Calculated properties

1. rhombohedral Hf<sub>4</sub>C<sub>3</sub>Bi<sub>2</sub> in R-3m, #166: r²SCAN volume per atom 18.3 Å^3/atom
2. orthorhombic intermetallic Co<sub>5</sub>Ni<sub>3</sub>Pt<sub>7</sub> in Cmmm, #65: r²SCAN mass density 15.44 g/cm3, energy relative to competing phases 8 meV atom⁻¹, cohesive energy (E<sub>coh</sub>) 5.29 eV atom⁻¹, D(E<sub>F</sub>) 0.72 per eV per atom
3. Th3PaC4 in R-3m: r²SCAN+rVV10 bulk elastic modulus 148 GPa
4. orthorhombic ZnAl<sub>2</sub>SiN<sub>4</sub> in Pmn2<sub>1</sub>, #31, (110)-oriented surface: r²SCAN ionization energy 5.61 eV
5. tetragonal Cs<sub>2</sub>Hf<sub>4</sub>Sb<sub>4</sub>ON in P4/mmm, #123: r²SCAN G 30 GPa, modulus of elasticity in tension 73 GPa
6. triclinic MgSn<sub>2</sub>F<sub>9</sub> (magnesium tin fluoride) in P-1, #2: HSE computed E<sub>g</sub>^dir 4.44 eV, computed band gap with SOC 4.44 eV
7. CuInGeSe4 in I-4: r²SCAN+rVV10 formation energy from the elements -0.44 eV atom⁻¹
8. orthorhombic LiMg<sub>2</sub>InTe<sub>4</sub> (lithium magnesium indium telluride) in Pmn2<sub>1</sub>, #31, (110)-oriented surface: r²SCAN+rVV10 ionization energy 5.89 eV
9. Na6Ba3Zr26N39 in R3: r²SCAN magnetic moment 0.00 μ_B/atom
10. monoclinic La<sub>2</sub>Si<sub>2</sub>O<sub>7</sub> (lanthanum disilicate) in P2<sub>1</sub>/c, #14: HSE volume per atom 13.1 Å^3/atom; vs experimental value: La2Si2O7 (P-1): volume = 13.17 Å³/atom (diffraction)
11. monoclinic intermetallic ErScNi in Pm, #6: r²SCAN volume per atom 20.4 Å^3/atom
12. orthorhombic ScHfSi<sub>4</sub> (scandium hafnium silicide) in Amm2, #38, slab: large: r²SCAN meta-GGA (r2SCAN) adsorption energy for *H -0.84 eV, meta-GGA (r2SCAN) adsorption energy for *N -1.49 eV, r2SCAN adsorption energy of H relative to that of N 0.65 eV
13. Se2S7 in P31: HSE computed E<sub>g</sub>^dir 3.02 eV
14. orthorhombic intermetallic Ca<sub>2</sub>Hg<sub>5</sub>In in Pmmn, #59: r²SCAN+rVV10 G 11 GPa, modulus of elasticity in tension 31 GPa
15. trigonal Ag<sub>3</sub>InF<sub>6</sub> (silver indium fluoride) in P-31c, #163: DD-RSH-CAM with spin-orbit coupling computed excess of the smallest direct bandgap over the fundamental bandgap at the DD-RSH-CAM level 0.01 eV
16. trigonal Ti<sub>7</sub>V<sub>2</sub>Sn<sub>2</sub>C<sub>8</sub> (titanium vanadium tin carbide) in P-3m1, #164: r²SCAN area-weighted mean surface energy from the Wulff construction 1.16 J/m², surface area fraction of the dominant form on the equilibrium crystal shape 65 %, flatness of the Wulff polyhedron 3.55, elongation ratio of the Wulff shape 1, formation energy ΔE<sub>f</sub> for a 5 nm crystallite -0.631 eV atom⁻¹
17. Ba2Sr2GeTe2 in Fdd2: r²SCANh formation energy from the elements -1.46 eV atom⁻¹
18. W3Te4Se2 in C2/c: r²SCAN+rVV10 magnetic moment 0.00 μ_B/atom
19. cubic SrLa<sub>3</sub>Al<sub>4</sub>O<sub>12</sub> (strontium lanthanum aluminum oxide) in Im-3m, #229: r²SCAN G 113 GPa, modulus of elasticity in tension 285 GPa
20. Ca2CdO3 in Cmcm: r²SCAN volume per atom 16.0 Å^3/atom
21. orthorhombic ZnSiP<sub>2</sub> (zinc silicon phosphide) in Pna2<sub>1</sub>, #33: r²SCAN formation energy from the elements -0.40 eV atom⁻¹; vs experimental value: ZnSiP2 (I-42d): formation enthalpy = -123.9 kJ/mol
22. rhombohedral SrScS<sub>2</sub> (strontium scandium sulfide) in R-3m, #166: r²SCAN G 51 GPa, modulus of elasticity in tension 124 GPa
23. hexagonal LaI (lanthanum monoiodide) in P-6m2, #187: r²SCAN formation energy from the elements -1.22 eV atom⁻¹
24. trigonal intermetallic MgNi<sub>18</sub>Pt<sub>33</sub>Ag<sub>8</sub> in P-3m1, #164: r²SCAN magnetic moment 0.00 μ_B/atom
25. rock-salt scandium nitride in Fm-3m, #225, neutral N vacancy defect: r²SCAN total magnetic moment change ΔM upon vacancy formation 0.00 Bohr magnetons
26. Al5Rh3O12 in R3: HSE computed E<sub>g</sub> 3.82 eV
27. tetragonal intermetallic Nb<sub>3</sub>Au<sub>2</sub> in I4/mmm, #139, (001)-oriented surface: r²SCAN+rVV10 work function φ 4.82 eV
28. CaBe2As2 in P-3m1: r²SCAN magnetic moment 0.00 μ_B/atom
29. cubic intermetallic ZrNi<sub>4</sub>Ag in F-43m, #216: r²SCAN bulk elastic modulus 189 GPa
30. tetragonal intermetallic ZrBi<sub>2</sub> in I4/mcm, #140, (211)-oriented surface: r²SCAN work function φ 4.28 eV
31. rhombohedral MgTi<sub>4</sub>C<sub>3</sub>N<sub>2</sub> in R-3m, #166: r²SCAN volume per atom 10.0 Å^3/atom
32. tetragonal Be<sub>4</sub>P<sub>2</sub>BrCl in I-42m, #121: r²SCAN+rVV10 magnetic moment 0.00 μ_B/atom